Simulation summary

monoclinic YCuAl (C2/m, no. 12)
functional: HSE06
near-Fermi-level density of states (DOS, window half-width ≈ 0.2 eV): 0.473 states/eV per atom

trigonal Ta₂Nb₃VC₆ (P3m1, no. 156)
functional: MACE-MPA-0 (machine-learned potential)
mean atomic volume: 11 A^3/atom

tetragonal RuIn₃ (P4₂/mnm, no. 136), -1% biaxial strain in the (110) plane
functional: optPBE-vdW
theoretical E_g^dir: 0.463 eV

NbTaAl2 (Cmmm)
functional: r²SCAN
near-Fermi-level density of states (DOS, window half-width ≈ 0.2 eV): 0.448 states/eV per atom
Fermi velocity averaged over the Fermi surface: 5.287 10⁵ m/s
direction-averaged Drude plasma frequency: 5.655 eV
direction-averaged ρλ: 11.44 10⁻¹⁶ Ω m²

triclinic Li₂InAlS₂Se₂ (P1, no. 1)
functional: HISS
mean atomic volume: 23 A^3/atom

rhombohedral ZnBi₂TiO₆ (R3, no. 146)
functional: PBEsol
elastic stiffness constant C33: 127.2 GPa
elastic stiffness constant C44: 28.84 GPa
Poisson's ratio (Hill): 0.372
aggregate compressional wave velocity V_P: 4.122 km/s
isotropic aggregate V_S: 1.862 km/s
elastic Debye temperature θ_D: 268.9 K

Al5PAs3Sb (R3m)
functional: r²SCAN+D3(BJ)-ATM
ΔH_f: -0.5 eV atom⁻¹

tetragonal Ni₂Al₃ (I4/mmm, no. 139)
functional: PET-OMat-S (machine-learned potential)
remark: without LO-TO splitting
highest Γ-point phonon frequency: 382 cm-1

L12 Fe₃Ga, +2% biaxial strain in the (001) plane
functional: LDA
magnetic moment per atom: 1.7 μB/atom

orthorhombic InAl₃P₃As (Amm2, no. 38), at 0.5 GPa
functional: r²SCAN
mean atomic volume: 22 A^3/atom

orthorhombic TiNbB₄ (Pmmm, no. 47), 1 + 1 superlattice
functional: PBEsol
EPC constant λ: 0.289
conduction-electron mean free path at 300 K: 16.81 nm

tetragonal SrTiO3 (I4/mcm)
functional: DD-RSH-CAM
theoretical band gap E_g: 4.4 eV
measured: band gap 3.22 eV (perovskite, single crystal, 8 K, photoluminescence)

hexagonal CoMoN₂ (P6₃mc, no. 186)
functional: PET-OMat-S (machine-learned potential)
ΔH_f: -0.2 eV atom⁻¹

tetragonal Pd₄NiAu (P4/mmm, no. 123)
functional: PBEsol
ρ_calc: 13.17 g/cm^3
mean distance to the closest neighbouring atom: 2.657 angstrom
unit-cell edge length a: 2.756 angstrom
cell parameter along the c axis: 11.31 angstrom
average distance from the Pd site to its 12 nearest neighbors: 2.735 angstrom

orthorhombic Mg₂Zn₂S₃Te (Amm2, no. 38), at 1 GPa
functional: r²SCAN+rVV10
mean atomic volume: 23 A^3/atom

cubic Ba₃GaO (Pm3̄m, no. 221)
functional: HSE06
near-Fermi-level density of states (DOS, window half-width ≈ 0.4 eV): 0.707 states/eV per atom
highest phonon frequency at q = 0 for the cell used in the calculation: 280.8 cm-1

tetragonal Mg₂TiAl (P4/mmm, no. 123)
functional: HSE06
elastic stiffness constant C13: 41.33 GPa
elastic stiffness constant C33: 135.9 GPa
elastic stiffness constant C44: 68.02 GPa
Poisson's ratio (Hill): 0.234

orthorhombic indium(II) sulfide (Pnnm, no. 58)
functional: HSE06
theoretical E_g^dir: 2.566 eV
measured: smallest direct gap 2.45 eV (single crystal, 290 K, electroreflectance)

BiSbO3 (Pna21), +3% uniaxial strain along [100], other dimensions held
functional: PBE0-1/3
theoretical band gap E_g: 4.6 eV

cubic Mn₃Rh (Pm3̄m, no. 221), +2.25% biaxial strain in the (001) plane
functional: AM05
remark: doubtful
lowest zone-centre optic mode frequency (negative when imaginary): 20.72 cm-1

WSe2 (R3m), on the lattice of WS2
functional: HSE06
theoretical E_g^dir: 2.204 eV
measured: unstrained WSe2 (P63/mmc): smallest direct gap 1.69 eV (0 K, reflectance of the A exciton)

tetragonal Fr₂MoOBr₅ (I4mm, no. 107), on the lattice of Fr2MoOCl5
functional: HLE17
theoretical band gap E_g: 1.6 eV

HfCu2 (P6/mmm), +2.25% biaxial strain in the (0001) plane, other dimensions held
functional: HSEsol
near-Fermi-level density of states (DOS, window half-width ≈ 0.2 eV): 0.397 states/eV per atom
Fermi velocity averaged over the Fermi surface: 5.476 10⁵ m/s
average in-plane stress (tensile positive): 7.364 GPa

D022 VAl3 (I4/mmm), +1.6% uniaxial strain along [100]
functional: HSE06
lowest zone-centre optic mode frequency (negative when imaginary): 225.7 cm-1

rhombohedral NaAgYInI₆ (R3, no. 146), -2% biaxial strain in the (0001) plane
functional: HSE06
lowest zone-centre optic mode frequency (negative when imaginary): 27.64 cm-1

cubic barium aluminum niobate (Fm3̄m, no. 225), at 3 GPa
functional: PBEsol
lowest zone-centre optic mode frequency (negative when imaginary): 138.3 cm-1
average electronic part of the relative permittivity: 4.954
mean long-wavelength refractive index: 2.226
double refraction (n_e − n_o): 0.000

GaAlIn2N4 (Pc)
functional: PET-OMAD-S (machine-learned potential)
ΔH_f: -0.5 eV atom⁻¹

tetragonal Ba₃Zn (P4/mmm, no. 123)
functional: r²SCAN
theoretical band gap E_g: 0.0 eV

Ti2MnB6 (R-3m)
functional: SCAN
remark: doubtful: it includes the strain energy of another functional's geometry
ΔH_f: -0.8 eV atom⁻¹

tetragonal Mo₄CuGa (I422, no. 97)
functional: r²SCAN
ΔH_f: 0.2 eV atom⁻¹

tetragonal GaAlN₂ (P4̄m2, no. 115)
functional: M05
theoretical band gap E_g: 5.1 eV

tetragonal LaIrSiN (P4/nmm, no. 129)
functional: PBEsol
mean atomic volume: 16 A^3/atom